At the r²SCAN level, MgI2 (I-42d) (no spin) shows a volume of 43.0 A^3/atom. When MgI2 (P-3m1) is measured, the volume is 34.18 Å³/atom (150 K, diffraction).
According to r²SCAN, Pd2RbGe2 (I4/mmm) has a volume of 24.4 A^3/atom.